Calculated properties

## KCuSeO6 (P312, trigonal), 12 GPa
GGA-PBE results
a: 4.837 Å
crystallographic density Dx: 4.235 g cm⁻³
avg. NN distance rNN: 1.872 Å
mean bond length between the Cu site and its 6 nearest neighbours: 1.884 Å

## Cr2Tl (I4/mmm, tetragonal), (001) in-plane biaxial strain of +3%
r²SCAN results
N(E) within ~0.2 eV of EF: 0.881 states/eV per atom
Fermi-surface average of vF: 3.202 10⁵ m/s
elastic strain energy: 19.02 meV per atom
average in-plane stress (tensile positive): 6.771 GPa

## AlSb, (001) in-plane biaxial strain of +1%
SCAN results
remark: without LO-TO splitting
top zone-centre optical mode: 316 cm^-1
experiment: unstrained AlSb (F-43m): highest zone-centre phonon 319 cm⁻¹ (infrared reststrahlen reflectivity)

## Fe6AuSn4 (R-3m, rhombohedral)
GGA-PBE results
N(E) within ~0.4 eV of EF: 0.644 states/eV per atom
spin polarization near the Fermi level: -29.38 %
maximum site-projected spin moment: 2.137 μB

## Sn5S9Se, sheet, +2% biaxial strain in its plane
GGA-PBE results
hole eff. mass (directional harmonic avg.): 0.472 m0

## PtCu5 (Cmmm, orthorhombic), +2% [001] uniaxial strain, lateral dimensions fixed
r²SCAN results
N(E) within ~0.2 eV of EF: 0.298 states/eV per atom
elastic strain energy: 3.105 meV per atom
longitudinal stress in uniaxial tension (+) or compression (−): 4.486 GPa

## tetragonal PbTiO3, (001) in-plane biaxial strain of -0.8%
PET-MAD-S 1.6 (machine-learned potential) results
elastic strain energy: 0.584 meV per atom
average in-plane stress (tensile positive): -0.818 GPa

## rock-salt CsBr (Fm-3m), -4.5% biaxial strain in the (001) plane
GGA-PBE results
average volume per atom: 46.7 Å3/atom

## ScFe6Sn6 (P6/mmm, hexagonal)
GGA-PBE results
average volume per atom: 17.1 Å3/atom

## Si3N2P2 (P2_1/m, monoclinic)
GGA-PBEsol results
crystallographic density Dx: 2.896 g cm⁻³
avg. NN distance rNN: 1.888 Å
a: 7.474 Å
lattice constant b: 3.473 Å
c-axis length: 8.322 Å
β (conventional cell): 112.3 degrees

## TiNbO4 (Cmmm, orthorhombic)
PBEsol+U results
N(E) within ~0.2 eV of EF: 0.515 states/eV per atom

## Zn3CTe (Pmmm, orthorhombic)
SCAN results
N(E) within ~0.2 eV of EF: 0.203 states/eV per atom